First-principles data

formula, symmetry, theory, calculated electronic band gap [eV], observed
La2AgSb, "P4/mmm, no. 123", r2SCAN+rVV10, 0.00, -
Li3Cu4F12, "Im-3, no. 204", HSE06, 1.00, -
CsCuCrCl6, "C2, no. 5", HSE06, 2.87, -
La3Mg3PdIn2, "P-62m, no. 189", r2SCAN, 0.00, -
Rb2CeCuF8, "P-1, no. 2", r2SCAN+U, 1.70, -
Sc4CuAuC2, "P-6m2, no. 187", r2SCAN, 0.00, -
Bi3(Se2O5)(SeO3)3F, P21, HSE06, 4.88, -
Sr2AmOsO6, "P21/c, no. 14", HSE06, 1.28, -
Ca5(BO3)3F, "Cm, no. 8", GW (G₀W₀@r2SCAN), 7.32, -
ordered Mg0.25Zn1.75Rh, "P-1, no. 2", r2SCAN, 0.00, -
ZnMn4S8, "R-3m, no. 166", HSE06, 0.00, -
TlAtCl4, "Fddd, no. 70", HSE06, 2.62, -
CaScIr, "P4/nmm, no. 129", r2SCAN, 0.00, -
C12H10O4S2, "P-1, no. 2", HSE06, 2.78, -
KLiCdH4, P63, HSE06, 5.12, -
BaPu(AsO4)2, "C2/m, no. 12", r2SCAN, 1.21, -
KCaCrO4, "P21/m, no. 11", r2SCAN+U, 0.48, -
CuCoRhS4, "P4122, no. 91", HSE06, 0.00, -
HfAgGa, P-6m2, r2SCAN, 0.00, -
Pd3Pt2, I4/mmm, HSE06, 0.00, -
C11H8Br2, "P-1, no. 2", HSE06, 3.16, -
tetraarsenic tetrasulfide, "C2/c, no. 15", HSE06, 2.37, "As4S4 (P21/c): band gap 2.4 eV (single crystal, photoconductivity threshold)"
Cu2FeBr6, "C2/c, no. 15", HSE06, 0.41, -
Li2CaNpSe4, P2/m, HSE06, 1.94, -